DFT results

crystal, space group, case, method, remark, result, lab value
trigonal BaSi2, P-3m1, +1.5% biaxial strain in the (0001) plane, HSEsol, -, average volume per atom 25.2 Å³ per atom, unstrained BaSi2 (P-3m1): volume 25.20 Å³/atom (diffraction)
rhombohedral PbSc₂RuO₆, "R3, rhombohedral", -, DFT-LDA, -, net magnetic moment μ 0.20 Bohr magnetons per atom, -
Ge3C, R3m, -1.5% uniaxial strain along [11-20], DFT (PBEsol), -, calculated Eg 0.00 eV, -
ScGa4AlN6, P3m1, -, r2SCAN+rVV10+SOC, -, hole effective mass mh* harmonically averaged over directions 0.660 m_0, -
cubic Fr₂PdH₆, "Fm3̄m, cubic", -, PET-MAD-S 1.6 (machine-learned potential), -, bulk modulus 9 GPa, -
RbCdInBr6, P312, -, r2SCAN meta-GGA, without LO-TO splitting, highest phonon wavenumber at q = 0 (without LO–TO splitting) 185 1/cm, -
tetragonal Sc₂HfGa, "P4/mmm, tetragonal", -, SG4, -, enthalpy of formation -0.32 eV per atom, -
rhombohedral Ga₅P₂AsSb₂, "R3m, rhombohedral", -, optB86b-vdW, doubtful: it includes the strain energy of another functional's geometry, enthalpy of formation -0.21 eV per atom, -
rhombohedral LuWN₃, "R3c, rhombohedral", -, r2SCAN meta-GGA, without LO-TO splitting, highest phonon wavenumber at q = 0 (without LO–TO splitting) 970 1/cm, -
tetragonal CdAg₂VS₄, "I4̄, tetragonal", -, PET-OMat-S (machine-learned potential), -, enthalpy of formation -0.47 eV per atom, -
CdPbBi2, I-42d, -, WC, -, DOS within ~0.4 eV of EF 0.289 states/eV per atom, -
orthorhombic WNi₂, "Cmcm, orthorhombic", -, r2SCAN meta-GGA, -, average volume per atom 12.1 Å³ per atom, -
trigonal Sc₂O, "P3̄m1, trigonal", -, revTPSS, -, average volume per atom 15.6 Å³ per atom, -
VPt2, I4/mmm, -, r2SCAN-L, -, enthalpy of formation -0.44 eV per atom, "VPt2 (Immm): formation enthalpy -111.6 kJ/mol, or -0.3856 eV/atom (direct synthesis calorimetry at 1473 K)"
monoclinic PbZn₃S₂Se₂, "Pm, monoclinic", at the lattice parameters of HgZn₃S₂Se₂, DFT (PBEsol), -, frequency of the lowest Γ-point optical mode (negative values denote imaginary frequencies) 24.75 1/cm, -
monoclinic Pd₄CuAuSn₄, "C2/m, monoclinic", -, HSE12s, -, average volume per atom 19.1 Å³ per atom, -
monoclinic MgCdSe₂, "Pc, monoclinic", -, r2SCAN meta-GGA, -, calculated Eg 1.81 eV, -
rhombohedral GeBi₂Te₄, "R3̄m, rhombohedral", uniaxial strain ∥ [11̄00]: -2.4%, HSE06 hybrid DFT, -, calculated Eg 0.95 eV, unstrained GeBi2Te4 (R-3m): optical gap 0.23 eV (298 K)
monoclinic SrLaYF₈, "C2, monoclinic", -, M08-HX, -, calculated Eg 11.71 eV, -
rhombohedral NaRhSe₂, "R3̄m, rhombohedral", -, HISS, -, electron band mass 0.31 m_0, -
tetragonal Fe₆SbSi, "P4/mmm, tetragonal", -, PET-OMat-S (machine-learned potential), -, C44 118.6 GPa; ν_VRH 0.315; polycrystalline longitudinal elastic wave velocity vl 5.765 km s⁻¹; transverse wave speed cT in a polycrystalline solid 2.995 km s⁻¹; Debye temperature ΘD from the average sound velocity 434.9 K, -
Li2MgHgAs2, P-4m2, -, HSE06 hybrid DFT, -, calculated Eg 0.79 eV, -
TlSbF6, R-3m, +1.5% shear strain between [1-100] and [11-20], PET-OMat-S (machine-learned potential), -, strain-induced change in total energy -0.968 meV/atom; σ_shear 0.066 GPa, -
trigonal In₂AlN₃, "P3m1, trigonal", uniaxial strain ∥ [0001]: -1%, DFT (PBEsol), -, calculated min. direct gap 0.345 eV, -
In2SbP, P-4m2, -, DFT (PBEsol), -, average volume per atom 29.8 Å³ per atom, -
Hf2Ru6C, Fm-3m, -, DFT (PBEsol), -, ν_VRH 0.296; polycrystalline longitudinal elastic wave velocity vl 5.870 km s⁻¹; transverse wave speed cT in a polycrystalline solid 3.157 km s⁻¹; Debye temperature ΘD from the average sound velocity 437.3 K, -
hexagonal La₃RhAl₃Ge₂, "P6̄2m, hexagonal", -, DFT (PBEsol), -, bulk modulus 83 GPa, -
PdCu3, I4/mmm, -, WC, -, DOS within ~0.2 eV of EF 0.338 states/eV per atom; average vF 7.762 10⁵ m/s, -
orthorhombic KInSe, "Cmcm, orthorhombic", -, HSE06 hybrid DFT, -, frequency of the lowest Γ-point optical mode (negative values denote imaginary frequencies) -38.82 1/cm, -
hexagonal FeB, "P6̄m2, hexagonal", +2.25% biaxial strain parallel to (112̄0), PET-OMAD-S (machine-learned potential), -, average volume per atom 8.1 Å³ per atom, "unstrained FeB (Pnma): volume 8.23 Å³/atom (300 K, diffraction)"
orthorhombic InGa₂Al, "Pmmm, orthorhombic", -, HSE06 hybrid DFT, -, calculated Eg 0.00 eV, -
monoclinic Cs₂Rb₄OTe₂, "C2/m, monoclinic", -, SevenNet-l3i5 (machine-learned potential), -, frequency of the highest optical mode at Γ in the computed cell 218.2 1/cm; ΔE_mix vs. P3̄m1 Cs₆OTe₂ and P3̄m1 Rb₆OTe₂ 2.173 meV/atom, -